When Ba3Zr2Se3S4 (space group I4/mmm) is calculated with r²SCAN+rVV10 (remark: without LO-TO splitting), the highest Γ-point phonon frequency is 340 cm-1. When ScOI (space group Pmmn) is calculated with r²SCAN+D4, the calculated smallest direct gap is 2.50 eV. We ran HSE on BeO (space group Pbca) and found that its calculated smallest direct gap is 9.19 eV. When BeO (wurtzite, P63mc) is measured, the band gap is 10.59 eV. We ran r²SCAN on L21 Pd2MnSn and found that its spin polarisation P of the electric current is 33 %, its smallest principal value of the plasma frequency tensor is 6.80 eV, its ħω_p (largest principal component) is 6.80 eV, its resistivity × mean free path (ρλ) is 9.6 10⁻¹⁶ Ω m², its (ρλ)_min (best transport axis) is 9.6 10⁻¹⁶ Ω m² and its resistivity times electron mean free path along the axis where the product is largest is 9.6 10⁻¹⁶ Ω m². When Ca2CdP2 (space group Cmc21) is calculated with r²SCAN, for one domain at 0 K, the absolute c-axis piezoelectric strain coefficient d33 is 15.8 pC/N. When K2B12H3Br9 (space group R3) is calculated with r²SCAN, the magnetization M is 0.00 Bohr magnetons per atom. When Rb2LiVO4 (space group Cmc21) is calculated with HSE, the calculated band-gap energy is 5.63 eV. Experimentally, it has a band gap of 3.8 eV (orthorhombic Cmc21, powder, UV-vis-NIR diffuse reflectance). We ran r²SCAN on SbSBr (space group C2/m) and found that its me* is 0.33 m₀. When KW3Se9 (space group P1) is calculated with r²SCAN+rVV10, the calculated band-gap energy is 0.00 eV. We ran an optimally tuned hybrid on NaCl-type KH and found that its calculated band-gap energy is 6.46 eV. We ran r²SCAN, at 300 K with vibrations on Zn5I2O12 (space group R-3) and found that its mean atomic volume at T = 300 K (r²SCAN, lattice vibrations included) is 10.83 Å³/atom. We ran HSE on Li4CuCl5 (space group P63mc) and found that its calculated band-gap energy is 3.79 eV. When SnO (space group Iba2) (start: r²SCAN) is calculated with GW (G0W0@r²SCAN), the calculated band-gap energy is 2.45 eV. Experiment gives SnO (P4/nmm) a band gap of 0.7 eV. We ran r²SCAN+rVV10 with independent particles and r²SCAN+rVV10's gap, where absorption reaches 1 per μm on 2H-SnS2 (space group P-3m1) (remark: by direct transitions alone, 0.51 eV above the indirect gap) and found that its photon energy at α = 1 × 10⁴ cm⁻¹ is 2.24 eV. When Cu2ZnGa (space group Pnma) (wavelength: 633, thickness: 10) is calculated with r²SCAN, the b* is -5, the metric chroma (C*) is 7, the solar absorptivity of a planar surface is 27 %, the light transmittance τv of a layer of thickness 10 nm under daylight illumination is 17 %, the hyperbolic bandwidth is 0.00 eV and the polarization contrast in reflectance at 633 nm is 7 points. We ran DD-r²SCANH with spin-orbit coupling on BiSI (space group Pmmn) and found that its DD-r2SCANH minimum direct gap minus fundamental gap is 0.03 eV. We ran GGA-PBEsol on Ta3In (space group P4/mmm) and found that its cell volume per atom is 18.4 Å³/atom. We ran r²SCAN on Ni5O3(OH)4 (space group C2) and found that its maximum local moment m_max is 1.65 Bohr magnetons, its spontaneous magnetization is 0.00 T and its energy change from FM to the most stable non-FM ordering is -96 meV per magnetic atom. When PtS (space group P42/m) is calculated with r²SCAN+D4, the density is 11.06 g/cm3 and the formation energy with respect to competing phases is 23 meV per atom. Experimentally, PtS (cooperite, P42/mmc) has a density of 10.254 g/cm³ (X-ray). When LaIn2I5 (space group Amm2) is calculated with r²SCAN, the me* is 3.69 m₀. When double perovskite Ba2LuNbO6 is calculated with r²SCAN, the total (electronic + ionic) dielectric constant is 45.8. We ran HSE on KAuTe (space group Pmma) and found that its calculated smallest direct gap is 1.25 eV. When NaInTe2 (space group I-42d) is calculated with HSE, the calculated band-gap energy is 2.12 eV. When Pm2GeBr2 (space group R-3m) is calculated with optB86b-vdW (remark: 4f moments left out), the magnetization M is 0.00 Bohr magnetons per atom.